DFT results

According to r²SCAN, BNbO4 (space group I41/amd) has an E_f of -2.80 eV/atom.
At the vdW-DF2 level, intermetallic WMoAl4 (space group F222, No. 22) (remark: doubtful: it includes the strain energy of another functional's geometry) shows an E_f of -0.13 eV/atom.
At the PET-OMAD-S (machine-learned potential) level, HfSi2N4 (space group P2_1/m, No. 11) shows an E_f of -1.28 eV/atom.
According to LDA, InBiO4 (indium bismuth oxide) (space group Cmcm, No. 63) has an E_f of -1.16 eV/atom.
According to rev-vdW-DF2, SnGe2SeTe2 (space group P3m1) has an E_f of -0.22 eV/atom.
At the r²SCAN level, MgZr2As3Cl (space group P4/mmm) shows an E_f of -1.14 eV/atom.
At the GGA-PBE level, TiV3Co4Si4 (titanium vanadium cobalt silicide) (space group Pm, No. 6) (remark: doubtful: it includes the strain energy of another functional's geometry) shows an E_f of -0.63 eV/atom.
According to SevenNet-0+D3(BJ) (machine-learned potential), MgNaHBr2 (space group P2/m, No. 10) has an E_f of -1.24 eV/atom.
At the optB88-vdW level, intermetallic Ti4Co5Ni (space group P4/mmm, No. 123) (remark: doubtful: it includes the strain energy of another functional's geometry) shows an E_f of -0.34 eV/atom.
At the LDA level, copper(II) selenide (space group Fm-3m, No. 225) (remark: doubtful: it includes the strain energy of another functional's geometry) shows an E_f of -0.07 eV/atom. Measurements on CuSe (P63/mmc) find a formation enthalpy of -39.6 kJ/mol (at 298 K, by calorimetry).
At the r²SCAN level, YbTiWO6 (ytterbium titanium tungsten oxide) (space group P4mm, No. 99) (remark: doubtful: it includes the strain energy of another functional's geometry) shows an E_f of -3.06 eV/atom.
According to GGA-PBEsol, CaCdMnO4 (space group I4mm) has an E_f of -1.94 eV/atom.